Crystal & Symmetry & Theory & Bulk modulus [GPa] & experiment \\
\hline
Zr4PdAg & P4/mmm & DFT-PBEsol & 124 & - \\
Sc₃CoAl₃Ge₂ & P6̄2m & SevenNet-l3i5 (machine-learned potential) & 104 & - \\
MgPt₂In & P4/mmm & PET-MAD-S 1.6 (machine-learned potential) & 138 & - \\
LaLuCu2O2S2 & P4mm & DFT-PBEsol & 99 & - \\
Cu4SnPbS6 & Cm & DFT-PBEsol & 74 & - \\
Zn₅In₂S₈ & I4̄m2 & PET-OMAD-S (machine-learned potential) & 56 & - \\
Na₂MgHgF₆ & R3 & DFT-PBEsol & 60 & - \\
Sc₂AsN & P4/mmm & DFT-PBEsol & 122 & - \\
LaYCdZn & P4mm & N12 & 53 & - \\
HfSnPt₂Se₈ & P2/m & rVV10 & 40 & - \\
In₂AlGaS₄ & P1 & PET-OMAD-S (machine-learned potential) & 32 & - \\
In₇NP₃As₃ & R3m & DFT-PBEsol & 65 & - \\
Zr5Mo & Cmmm & DFT-PBEsol & 104 & - \\
KAgCdSe₂ & P2/c & DFT-PBEsol & 19 & - \\
SrLaZn₂Si₂ & P3̄m1 & DFT-PBEsol & 67 & - \\
PtPd₂NiGe₂ & P4̄m2 & DFT-PBEsol & 185 & - \\
Y₂Cu₃In & Cm & DFT-PBEsol & 88 & - \\
GaF₃ & R3̄c & DFT-PBEsol & 38 & bulk modulus = 28 GPa (powder, angle-dispersive X-ray diffraction up to 10 GPa) \\
NbWSe2Te2 & P3m1 & rVV10 & 44 & - \\
Tl4I3Cl & Cm & rVV10 & 19 & - \\
ZrTiPd & Cmcm & PET-OMat-S (machine-learned potential) & 122 & - \\
SnPbSi2O8 & P2/m & DFT-r2SCAN & 237 & - \\
MgY₂GeN₄ & I4̄2m & vdW-DF-cx & 99 & - \\
Zn₅HgS₂Te₄ & P3m1 & Stillinger-Weber (force field) & 76 & - \\